Calculated properties

r2SCAN run on Ba2MgTeO6 (Fm-3m, No. 225) finished: bulk elastic modulus = 126 GPa
r2SCAN+rVV10 run on AsBrCl7 (P-1) finished: theoretical density = 2.58 g/cm^3, energy above the convex hull of competing phases = 53 meV atom⁻¹, crystal binding energy relative to isolated atoms = 1.97 eV/atom
PBE run on TaMnSi (Pnma, No. 62) finished: theoretical density = 10.46 g/cm^3, energy above the convex hull of competing phases = -73 meV atom⁻¹, crystal binding energy relative to isolated atoms = 6.11 eV/atom, electronic density of states at the Fermi level N(EF) = 0.36 per eV per atom
PBE run on Li3VO4 (P2/c, No. 13) finished: average volume per atom = 8.7 Å^3/atom [measured: Li3VO4 (Pmn21): volume 10.65 Å³/atom (diffraction)]
r2SCAN run on LiNi3AlO5 (Cm) finished: ΔEf = -1.85 eV/atom
r2SCAN+rVV10 run on CsInBr2 (Pmc21) finished: ΔEf = -1.37 eV/atom
r2SCAN+rVV10 run on RbSrBr3 (Pnma, No. 62) finished: theoretical density = 3.66 g/cm^3, energy above the convex hull of competing phases = 27 meV atom⁻¹, crystal binding energy relative to isolated atoms = 3.69 eV/atom
r2SCAN run on LaEuAlO4 (I4mm, No. 107) finished: calculated band gap = 0.12 eV
r2SCAN+rVV10 run on AlBSe3 (Cc, No. 9) finished: calculated Eg (direct) = 2.50 eV
PBE run on LiTaOsSi (F-43m) finished: magnetic moment = 0.00 μB/atom
r2SCAN+rVV10 run on Sr2GaOsO6 (R-3m) finished: theoretical density = 7.34 g/cm^3, crystal binding energy relative to isolated atoms = 5.58 eV/atom
r2SCAN run on half-Heusler YNiSb finished: theoretical density = 7.05 g/cm^3, energy above the convex hull of competing phases = -57 meV atom⁻¹, crystal binding energy relative to isolated atoms = 4.76 eV/atom